DFT results

compound, space group, case, experiment, method, result
HfTaN2, P-6m2, +0.5% uniaxial strain along [0001], -, PBEsol, lattice constant a 3.013 Å; lattice parameter c 5.535 Å; mass per unit volume 14.78 g/cc; average nearest-neighbor distance 2.209 Å; shortest N–neighbor distance in the first coordination shell 2.195 Å; distance from N to its farthest first-shell neighbor 2.252 Å
trigonal ScGe2SbTe5, P3m1, -1% strain applied along the [11-20] axis, -, rev-vdW-DF2, lattice constant a 4.212 Å; lattice parameter c 17.11 Å; mass per unit volume 6.038 g/cc; average nearest-neighbor distance 2.922 Å; shortest Sc–neighbor distance in the first coordination shell 2.882 Å; distance from Sc to its farthest first-shell neighbor 3.023 Å
CdI2-type magnesium iodide, P-3m1, +2% isotropic strain within the (0001) plane, "unstrained MgI2 (CdI2 type, P-3m1): a = 4.14, c = 6.9 Å; unstrained MgI2 (hexagonal, P-3m1): density 4.43 g/cm³", PBE+D3(BJ), lattice constant a 4.204 Å; lattice parameter c 6.748 Å; mass per unit volume 4.472 g/cc; average nearest-neighbor distance 2.933 Å; shortest I–neighbor distance in the first coordination shell 2.933 Å; distance from I to its farthest first-shell neighbor 2.933 Å
monoclinic Ag2CrNiO4, C2/c, -, -, PBE+U, lattice constant a 12.81 Å; b-axis length 6.083 Å; lattice parameter c 5.249 Å; lattice parameter β (conventional cell) 106.0 °
rhombohedral Ga2Al3N5, R3m, -, -, PBEsol, lattice constant a 3.130 Å; lattice parameter c 38.32 Å; mass per unit volume 4.451 g/cc; average nearest-neighbor distance 1.902 Å; shortest Al–neighbor distance in the first coordination shell 1.887 Å; distance from Al to its farthest first-shell neighbor 1.909 Å
orthorhombic Fe6Co5Ni, Pmmm, +1.6% strain applied along the [010] axis, -, PBE, lattice constant a 2.830 Å; b-axis length 5.782 Å; lattice parameter c 8.472 Å; mass per unit volume 8.247 g/cc; average nearest-neighbor distance 2.462 Å; shortest Co–neighbor distance in the first coordination shell 2.458 Å
rhombohedral Pb2SSe, R-3m, at 1 GPa, -, PBEsol, lattice constant a 4.217 Å; lattice parameter c 20.65 Å; mass per unit volume 8.229 g/cc; average nearest-neighbor distance 2.962 Å; shortest Se–neighbor distance in the first coordination shell 3.021 Å; distance from Se to its farthest first-shell neighbor 3.021 Å
orthorhombic ZrW3Si4, Pmm2, -, -, PBEsol, lattice constant a 3.099 Å; b-axis length 7.632 Å; lattice parameter c 5.186 Å; mass per unit volume 10.22 g/cc; average nearest-neighbor distance 2.544 Å
Zr7P4O8, P-1, +1% uniaxial strain along [010], -, r²SCAN, lattice constant a 6.464 Å; b-axis length 6.806 Å; lattice parameter c 7.777 Å; mass per unit volume 4.799 g/cc; average nearest-neighbor distance 2.202 Å; shortest P–neighbor distance in the first coordination shell 2.546 Å
monoclinic Y2ScNbO7, Cm, -2.4% isotropic strain within the (010) plane, -, PBE, lattice constant a 6.665 Å; b-axis length 9.883 Å; lattice parameter c 5.366 Å; mass per unit volume 4.088 g/cc; average nearest-neighbor distance 1.974 Å; shortest O–neighbor distance in the first coordination shell 1.816 Å
HfTiSe3Te, P21/m, -, -, rev-vdW-DF2, lattice constant a 6.380 Å; b-axis length 3.674 Å; lattice parameter c 12.47 Å; mass per unit volume 6.715 g/cc; average nearest-neighbor distance 2.649 Å; lattice parameter β (conventional cell) 90.05 °
Ag2FeNiO4, C2/c, -, -, PBE+U, lattice constant a 8.900 Å; b-axis length 8.673 Å; lattice parameter c 6.413 Å; lattice parameter β (conventional cell) 131.8 °
monoclinic InNbS2Se2, Pm, +1.5% strain applied along the [001] axis, -, PBE+D3(BJ), lattice constant a 5.780 Å; b-axis length 3.579 Å; lattice parameter c 6.753 Å; mass per unit volume 5.112 g/cc; average nearest-neighbor distance 2.523 Å; shortest Se–neighbor distance in the first coordination shell 2.644 Å
monoclinic Sn2GeSi5, Cm, +1.6% strain applied along the [001] axis, -, PBEsol, lattice constant a 8.039 Å; b-axis length 8.096 Å; lattice parameter c 5.834 Å; mass per unit volume 3.940 g/cc; average nearest-neighbor distance 2.447 Å; shortest Sn–neighbor distance in the first coordination shell 2.557 Å
simple cubic antimony, -, at 1.5 GPa, Sb (Pm-3m) at ambient pressure: a = 3.16 Å (diffraction); Sb (rhombic) at ambient pressure: density 6.62 g/cm³, PBE, lattice constant a 3.081 Å; mass per unit volume 6.912 g/cc; average nearest-neighbor distance 3.081 Å; shortest Sb–neighbor distance in the first coordination shell 3.081 Å; distance from Sb to its farthest first-shell neighbor 3.081 Å; relative volume change -2.469 %
orthorhombic CoSO4 (cobalt(II) sulfate), Cmcm, -1.2% isotropic strain within the (100) plane, "CoSO4 (Cmcm): a = 5.198 Å (298 K, powder X-ray diffraction, on the paper's own axes); unstrained CoSO4 (α, Cmcm): density 3.86 g/cm³ (298 K, crystallographic)", r²SCAN, lattice constant a 5.223 Å; b-axis length 7.765 Å; lattice parameter c 6.421 Å; mass per unit volume 3.953 g/cc; average nearest-neighbor distance 1.559 Å; shortest S–neighbor distance in the first coordination shell 1.458 Å
WTaAg2, Imm2, at 6 GPa, -, PBEsol, lattice constant a 2.996 Å; b-axis length 4.815 Å; lattice parameter c 9.093 Å; mass per unit volume 14.70 g/cc; average nearest-neighbor distance 2.656 Å; shortest Ag–neighbor distance in the first coordination shell 2.717 Å
tetragonal Pb2HfTiO6, P4mm, +3% isotropic strain within the (001) plane, -, LDA, lattice constant a 5.754 Å; lattice parameter c 4.039 Å; mass per unit volume 9.148 g/cc; average nearest-neighbor distance 2.053 Å; shortest O–neighbor distance in the first coordination shell 1.765 Å; distance from O to its farthest first-shell neighbor 2.100 Å
tetragonal GeC3, P-4m2, -, -, PBE, lattice constant a 2.861 Å; lattice parameter c 4.254 Å; mass per unit volume 5.180 g/cc; average nearest-neighbor distance 1.729 Å
monoclinic PdPtGeSi, Pm, -1.2% strain applied along the [001] axis, -, r²SCAN, lattice constant a 6.135 Å; b-axis length 3.622 Å; lattice parameter c 11.22 Å; mass per unit volume 10.72 g/cc; average nearest-neighbor distance 2.442 Å; shortest Ge–neighbor distance in the first coordination shell 2.469 Å
BaMn2As2, I4/mmm, +2% biaxial strain in the (110) plane, "unstrained BaMn2As2 (tetragonal ThCr2Si2-type, I4/mmm): a = 4.168, c = 13.468 Å (300 K, neutron powder diffraction)", PBEsol, lattice constant a 4.021 Å; lattice parameter c 13.28 Å; mass per unit volume 6.144 g/cc; average nearest-neighbor distance 2.645 Å; shortest As–neighbor distance in the first coordination shell 2.461 Å; distance from As to its farthest first-shell neighbor 2.461 Å
monoclinic sodium azide, -, at 4.5 GPa, "NaN3 (C2/m): a = 6.211, b = 3.658, c = 5.323 Å (on the paper's own axes); NaN3 (F5_1, trigonal, R-3m) at ambient pressure: density 1.846 g/cm³", PBEsol, lattice constant a 5.670 Å; b-axis length 3.502 Å; lattice parameter c 4.952 Å; mass per unit volume 2.228 g/cc; average nearest-neighbor distance 1.472 Å; shortest Na–neighbor distance in the first coordination shell 2.352 Å
cubic Rb4GeS4, P-43m, -, -, PBEsol, lattice constant a 6.563 Å; mass per unit volume 3.188 g/cc; average nearest-neighbor distance 2.692 Å; shortest Ge–neighbor distance in the first coordination shell 2.246 Å; distance from Ge to its farthest first-shell neighbor 2.246 Å
monoclinic In2GeSiO7, Cm, -2.4% isotropic strain within the (010) plane, -, PBE, lattice constant a 6.560 Å; b-axis length 9.106 Å; lattice parameter c 4.771 Å; mass per unit volume 5.281 g/cc; average nearest-neighbor distance 1.771 Å; shortest O–neighbor distance in the first coordination shell 1.610 Å